First-principles data

| crystal | space group | case | theory | result | measured |
|---|---|---|---|---|---|
| tetragonal Sr₂Zn₄Ga₃Sn | P4̄m2, No. 115 | under biaxial strain of -2.4% in the (110) plane | r2SCAN meta-GGA | lattice constant a 4.393 Å; lattice constant c 10.68 Å; density 6.164 g/cm³; mean distance to the nearest neighbour 2.691 Å; shortest distance from Sr to its first shell of neighbours 3.273 Å; longest distance from Sr to its first shell of neighbours 3.541 Å | - |
| tetragonal UAsTe | P4/nmm, No. 129 | - | DFT (PBEsol) | lattice constant a 4.072 Å; lattice constant c 8.653 Å; density 10.20 g/cm³; mean distance to the nearest neighbour 2.968 Å; shortest distance from As to its first shell of neighbours 2.879 Å; longest distance from As to its first shell of neighbours 2.958 Å | a = 4.167, c = 8.764 Å (diffraction); UAsTe (UGeTe type, I4/mmm): density = 9.836 g/cm³ (X-ray diffraction) |
| Ta4RuCo7 | P2/m | -1.2% biaxial strain in the (001) plane | DFT (PBEsol) | lattice constant a 4.713 Å; lattice constant b 4.660 Å; lattice constant c 6.784 Å; density 13.79 g/cm³; mean distance to the nearest neighbour 2.459 Å; shortest distance from Co to its first shell of neighbours 2.316 Å | - |
| trigonal Hf₂SnS₅Se | P3m1, No. 156 | under biaxial strain of +3% in the (0001) plane | HSE06+D3 | lattice constant a 3.756 Å; lattice constant c 18.01 Å; density 5.394 g/cm³; mean distance to the nearest neighbour 2.581 Å; shortest distance from Se to its first shell of neighbours 2.677 Å; longest distance from Se to its first shell of neighbours 2.677 Å | - |
| cubic CuInSn | F4̄3m, No. 216 | - | r2SCAN meta-GGA | lattice constant a 6.352 Å; density 7.699 g/cm³; mean distance to the nearest neighbour 2.751 Å; shortest distance from Cu to its first shell of neighbours 2.751 Å; longest distance from Cu to its first shell of neighbours 2.751 Å | - |
| orthorhombic zinc germanium nitride | Pna2₁, No. 33 | uniaxial strain ∥ [001]: +2% | r2SCAN meta-GGA | lattice constant a 5.433 Å; lattice constant b 6.407 Å; lattice constant c 5.297 Å; density 5.980 g/cm³; mean distance to the nearest neighbour 1.905 Å; shortest distance from Ge to its first shell of neighbours 1.860 Å | ZnGeN2 (Pna21): a = 5.454, b = 6.441, c = 5.194 Å (diffraction, on the paper's own axes) |
| Nb11Ru | Immm | -3% uniaxial strain along [010] | r2SCAN meta-GGA | lattice constant a 4.709 Å; lattice constant b 6.359 Å; lattice constant c 13.90 Å; density 8.957 g/cm³; mean distance to the nearest neighbour 2.783 Å; shortest distance from Nb to its first shell of neighbours 2.762 Å | - |
| triclinic Ag₂AlGaSTe₃ | P1, No. 1 | - | HSE06 hybrid DFT | lattice constant a 6.169 Å; lattice constant b 6.291 Å; lattice constant c 7.224 Å; density 5.347 g/cm³; mean distance to the nearest neighbour 2.492 Å | - |
| Ta5W4Mo | P4/mmm | -1.5% uniaxial strain along [110] | r2SCAN meta-GGA | lattice constant a 3.211 Å; lattice constant c 16.19 Å; density 17.27 g/cm³; mean distance to the nearest neighbour 2.766 Å; shortest distance from W to its first shell of neighbours 2.767 Å; longest distance from W to its first shell of neighbours 2.814 Å | - |
| trigonal Hf₉Ta₂NbO₃ | P3̄m1, No. 164 | uniaxial strain ∥ [0001]: -0.75% | r2SCAN meta-GGA | lattice constant a 6.270 Å; lattice constant c 7.615 Å; density 13.51 g/cm³; mean distance to the nearest neighbour 2.391 Å; shortest distance from O to its first shell of neighbours 2.209 Å; longest distance from O to its first shell of neighbours 2.212 Å | - |
| monoclinic NiPtBi₃ | P2₁/m, No. 11 | uniaxial strain ∥ [001]: -1.5% | r2SCAN meta-GGA | lattice constant a 7.574 Å; lattice constant b 4.142 Å; lattice constant c 7.522 Å; density 12.47 g/cm³; mean distance to the nearest neighbour 2.734 Å; shortest distance from Ni to its first shell of neighbours 2.597 Å | - |
| tetragonal La₂IrIn₈ | P4/mmm, No. 123 | uniaxial strain ∥ [110]: +1% | r2SCAN meta-GGA | lattice constant a 4.748 Å; lattice constant c 12.40 Å; density 8.249 g/cm³; mean distance to the nearest neighbour 3.081 Å; shortest distance from In to its first shell of neighbours 2.788 Å; longest distance from In to its first shell of neighbours 3.393 Å | La2IrIn8 (P4/mmm): a = 4.703, c = 12.36 Å (powder X-ray diffraction of In-flux-grown crystals) |
| monoclinic HfZr₂VTe₈ | P2/m, No. 10 | - | r²SCAN+D3(BJ) | lattice constant a 6.806 Å; lattice constant b 3.903 Å; lattice constant c 13.29 Å; density 6.738 g/cm³; mean distance to the nearest neighbour 2.841 Å; β of the conventional cell 90.02 ° | - |
| orthorhombic Al₂TaNbO₈ | Pnc2, No. 30 | at 12 GPa | DFT (PBEsol) | lattice constant a 4.697 Å; lattice constant b 4.405 Å; lattice constant c 11.13 Å; density 6.570 g/cm³; mean distance to the nearest neighbour 1.861 Å; mean distance from the Al site to its 6 nearest neighbours 1.867 Å | - |
| monoclinic ZrTi₂PdSi₄ | Pm, No. 6 | under biaxial strain of +2.4% in the (010) plane | r2SCAN meta-GGA | lattice constant a 5.295 Å; lattice constant b 3.625 Å; lattice constant c 6.691 Å; density 5.263 g/cm³; mean distance to the nearest neighbour 2.541 Å; shortest distance from Ti to its first shell of neighbours 2.573 Å | - |
| tetragonal NaNi₂BiF₈ | I422, No. 97 | - | PBE+U | lattice constant a 5.442 Å; lattice constant c 10.69 Å | - |